Computed values

TiWN in P3m1 (under uniaxial strain of -1.5% in the [0001] direction) was studied in revPBE, where its calculated band gap equals 0.0 eV.
Within r2SCAN, ordered Ga0.5Al0.5P0.5Sb0.5 in R3m (remark: doubtful: it includes the strain energy of another functional's geometry) is found to have a formation energy of -0.4 eV per atom.
Within revTPSS, BiAlO3 in R3m ((0001)-plane biaxial strain: +1.2%) is found to have an energy relative to the unstrained cell of 3.513 meV/atom and a mean in-plane stress, positive in tension of 4.409 GPa.
Within PBE, FeRuNi2 in Fm-3m (remark: not the ground state; doubtful) is found to have a density of 9.433 g/cm³, a mean distance to the nearest neighbour of 2.503 Å, a lattice constant a of 5.780 Å and a mean distance from the Ru site to its 8 nearest neighbours of 2.503 Å.
Within MACE-MPA-0 (machine-learned potential), ScAlO3 in R3c (at 4 GPa) (remark: without LO-TO splitting) is found to have a highest zone-center phonon of 717 cm⁻¹.
Na8InHg3Pb4 in P-6m2 ((0001)-plane biaxial strain: +3%) was studied in PBE, where its lattice constant a equals 5.412 Å, its lattice constant c equals 20.21 Å, its density equals 5.601 g/cm³, its mean distance to the nearest neighbour equals 3.246 Å, its shortest distance from Hg to its first shell of neighbours equals 3.124 Å and its longest distance from Hg to its first shell of neighbours equals 3.758 Å.
Within PW91, ordered Cd0.5Zn0.5Se in R3m ((0001)-plane biaxial strain: +1.5%) (remark: without LO-TO splitting) is found to have a highest zone-center phonon of 205 cm⁻¹.
beta-NaFeO2-type ZnGeN2 ((001)-plane biaxial strain: +2.4%) was studied in PBE, where its longest distance from Zn to its first shell of neighbours equals 2.120 Å and its strain normal to the (001) plane equals -1.083 %.
Within MACE-MPA-0 (machine-learned potential), spinel LiTi2O4 in Fd-3m (-0.75% biaxial strain in the (001) plane) is found to have an energy relative to the unstrained cell of 0.719 meV/atom and a mean in-plane stress, positive in tension of -1.442 GPa.
NbTiCN in Cm was studied in optB86b-vdW, where its calculated band gap equals 0.0 eV.
Within PET-OMat-S (machine-learned potential), In2AlN2As in P3m1 (remark: doubtful: the cell is unstable against strain in DFT) is found to have an elastic constant C11 of 134.5 GPa, an elastic constant C12 of 69.39 GPa, an elastic constant C13 of 26.17 GPa, an elastic constant C33 of 97.21 GPa and an elastic constant C44 of -21.23 GPa.
Measurements on unstrained Ni (Fm-3m) find a volume of 10.94 Å³/atom (293 K, diffraction). Within EAM (force field), Ni in Fm-3m (+1.6% uniaxial strain along [001]) is found to have a volume of 11 Å³ per atom.
Within PBE0@PBE, GeSi2N4 in P21/m (under uniaxial strain of +1.6% in the [001] direction) is found to have a calculated band gap of 5.6 eV.
As measured, SiC (3C, F-43m) has a smallest direct gap of 5.8 eV (X5v-X1c critical point transition, assigned with band calculation, reflectivity). 4H-SiC in P63mc was studied in r2SCAN, where its calculated smallest direct gap equals 3.804 eV.
Within LDA, Sb2STe2 in R3m ((0001)-plane biaxial strain: +0.5%) is found to have a lowest optical phonon at the zone centre (negative if imaginary) of 53.72 cm⁻¹.
Within r2SCAN, Sr2RuSnO6 in P4/mmm (at 5 GPa) is found to have a density of states within about 0.2 eV of the Fermi level of 0.190 states/eV per atom, a spin polarisation near the Fermi level of -96.74 % and a largest spin moment on one atom of 1.437 μB.
Within PET-OMat-S (machine-learned potential), LuHfNbAl in Pmm2 (remark: without LO-TO splitting) is found to have a highest zone-center phonon of 250 cm⁻¹.
Within SevenNet-0+D3(BJ) (machine-learned potential), NaBeSb in P63/mmc (-1.6% biaxial strain in the (0001) plane) (remark: without LO-TO splitting) is found to have a highest zone-center phonon of 412 cm⁻¹.
When Nb0.2Mo0.8 (alloy, bcc, Im-3m) is measured, the Debye temperature is 461 K (calorimetric). NbMo4 in Fmmm was studied in PET-MAD-S 1.6 (machine-learned potential), where its shear modulus (Hill average) equals 87.08 GPa, its Young's modulus (Hill average) equals 222.3 GPa, its Poisson's ratio (Hill average) equals 0.277, its longitudinal speed of sound in a polycrystal equals 5.370 km/s, its transverse speed of sound in a polycrystal equals 2.984 km/s and its elastic Debye temperature equals 391.1 K.
Ni2CoSn in Fm-3m was studied in PBEsol, where its volume equals 13 Å³ per atom.
Within PET-MAD-S 1.6 (machine-learned potential), TiSi in Cmmm is found to have a lowest optical phonon at the zone centre (negative if imaginary) of 155.2 cm⁻¹.
IrPtSi2 in P21/m ((010)-plane biaxial strain: +1%) was studied in PBEsol, where its density of states within about 0.2 eV of the Fermi level equals 0.143 states/eV per atom, its energy relative to the unstrained cell equals 3.424 meV/atom and its mean in-plane stress, positive in tension equals 3.721 GPa.
Within r2SCAN+rVV10, SnCd3Se2Te2 in Pm is found to have a volume of 26 Å³ per atom.
In2PO5 in P-1 (-1% biaxial strain in the (001) plane) was studied in MACE-MPA-0+D3(BJ) (machine-learned potential), where its energy relative to the unstrained cell equals 1.663 meV/atom and its mean in-plane stress, positive in tension equals -2.108 GPa.